Computed values

TPSS gives MoVNb₂ (space group Fm3̄m, No. 225) a V/N of 16 Å³/atom.
MACE-MPA-0 (machine-learned potential) predicts that AlCuAuHf (space group F4̄3m, No. 216) has a V/N of 17 Å³/atom.
r2SCAN meta-GGA predicts that Pt₇PdZr (space group Fmm2, No. 42) has a ρ of 18.41 g/cm3, a ⟨d_NN⟩ of 2.790 Å, an a-axis lattice constant of 3.953 Å, a lattice constant b of 12.01 Å, a c lattice constant of 11.88 Å and an average distance between Pt and its 12 nearest neighbours of 2.811 Å.
SevenNet-l3i5 (machine-learned potential) gives Sn2GeSi9 (space group P3m1) a min. optical phonon freq. at Γ (imag. as negative) of 37.46 cm⁻¹.
r2SCAN meta-GGA predicts that SnHf₂ (space group Cmmm, No. 65) has an a-axis lattice constant of 4.473 Å, a lattice constant b of 14.16 Å, a c lattice constant of 4.074 Å, a ρ of 12.24 g/cm3 and a ⟨d_NN⟩ of 3.015 Å.
PBEsol on HSE06 bands+SOC gives Sn₂GeSi₅ (space group P4̄2m, No. 111) (remark: doubtful) an electron mobility (∥ c, 300 K) of 22630 cm²/Vs, a μ_p at 300 K (isotropic average) of 3112 cm²/Vs, a μ_h in the basal plane at 300 K of 3305 cm²/Vs, a μ_h along c at 300 K of 2725 cm²/Vs, a 300 K mobility of holes in the loading direction of 3305 cm²/Vs and a mean hole mobility transverse to the applied stress at 300 K of 3015 cm²/Vs.
DFT (PBEsol) predicts that AlGaIn₂As₄ (space group R3m, No. 160) has a V/N of 25 Å³/atom.
vdW-DF3-opt1 gives MgZn3S2Te2 (space group R3m) a CBM effective mass of 0.12 mₑ.
rev-vdW-DF2 predicts that Te₂As₂S (space group R3̄m, No. 166) (at 1 gigapascals) has a min. optical phonon freq. at Γ (imag. as negative) of 52.07 cm⁻¹.
r2SCAN+D3(BJ)-ATM predicts that Cd₂GeSe₄ (space group I4̄2m, No. 121) (+2.4% biaxial strain parallel to (001)) has a calculated minimum direct band gap of 1.848 eV.
HSE06 hybrid DFT gives SnHfO₄ (space group Cmmm, No. 65) a V/N of 12 Å³/atom.
r2SCAN meta-GGA gives GaInZn₄Y₆ (space group C2/m, No. 12) (remark: without LO-TO splitting) a highest-frequency Γ mode without LO–TO splitting of 177 cm⁻¹.
HSE06 hybrid DFT predicts that Zn₃Cd₄S₆Se (space group R3m, No. 160) (at 1 gigapascals) has a V/N of 23 Å³/atom.
HISS predicts that Hf4TaNbC6 (space group C2/m) has a calculated electronic band gap of 0.0 eV.
HSEsol gives Hf2Zr3VN6 (space group P-62m) a V/N of 11 Å³/atom.
vdW-DF-C09 predicts that AuPtLaAg (space group R3m, No. 160) (remark: doubtful: it includes the strain energy of another functional's geometry) has a formation energy per atom of -0.6 eV per atom.
mBEEF predicts that SnZrBa₂O₆ (space group I4/m, No. 87) has a calculated minimum direct band gap of 4.604 eV. When BaZr0.5Sn0.5O3 (alloy, Pm-3m) is measured, the band gap is 4.2 eV (UV-vis diffuse reflectance at room temperature).
HSE06 hybrid DFT gives CaKP (space group P6̄2m, No. 189) (remark: doubtful: it includes the strain energy of another functional's geometry) a formation energy per atom of -0.5 eV per atom.
DFT (PBEsol) predicts that RuTaLiSi (space group F4̄3m, No. 216) has a CBM effective mass of 0.34 mₑ.
r2SCAN meta-GGA predicts that Zn₂NiHf (space group F4̄3m, No. 216) (with the lattice vectors of HfPdZn₂) has a calculated electronic band gap of 0.0 eV.
r2SCAN meta-GGA predicts that RuCo₂Si₂ (space group I4/mmm, No. 139) (+2% biaxial strain parallel to (001)) has a min. optical phonon freq. at Γ (imag. as negative) of 22.71 cm⁻¹.
HSE06 hybrid DFT gives NbTaCa₄As₆ (space group C2, No. 5) a calculated electronic band gap of 0.0 eV.
r2SCAN meta-GGA gives ZrIn₂F₆ (space group C2/m, No. 12) (uniaxial strain ε = +2% along [100]) (remark: without LO-TO splitting) a highest-frequency Γ mode without LO–TO splitting of 577 cm⁻¹.
BLYP gives Sn₄PbTe₅ (space group R3̄m, No. 166) a V/N of 36 Å³/atom.
optB86b-vdW gives Al₂InAsSb₂ (space group P3m1, No. 156) a formation energy per atom of -0.2 eV per atom.
r2SCAN meta-GGA predicts that V₂ZrN₃ (space group P4/nmm, No. 129) has a ρ of 6.490 g/cm3, a ⟨d_NN⟩ of 2.022 Å, an a-axis lattice constant of 3.046 Å, a c lattice constant of 12.97 Å and a mean distance between the vanadium site and the 6 closest atoms of 2.138 Å.
r2SCAN+SOC predicts that CuSiSO2 (space group Pmc21) (remark: doubtful: it includes the strain energy of another functional's geometry) has a ΔH_mix relative to CuSiO₃ (Pmma) and CuSiS₃ (Pmma) of 58.09 meV per atom.
r2SCAN meta-GGA gives Na₂KP (space group Pmmn, No. 59) a V/N of 28 Å³/atom.
r2SCAN+rVV10 predicts that γ′-Ni3Al (space group Pm-3m) has a DOS within ~0.2 eV of E_F of 0.582 states/eV per atom, an avg. Fermi velocity v_F of 3.103 10⁵ m/s, a DOS spin polarization near E_F of -63.77 % and a largest on-site spin moment of 0.327 μB. As measured, it has an ordered moment of 0.075 μB (cubic Cu3Au type (L1_2), for Ni, magnetisation).
HSE06 hybrid DFT predicts that RbCsH₂I₄ (space group I422, No. 97) has a calculated electronic band gap of 4.7 eV.
DFT (PBEsol) gives SnZn₂SiP₄ (space group I4̄, No. 82) a bulk elastic modulus of 82 GPa.
PET-OMat-S (machine-learned potential) gives BaCaZnIn (space group F-43m) a formation energy per atom of -0.3 eV per atom.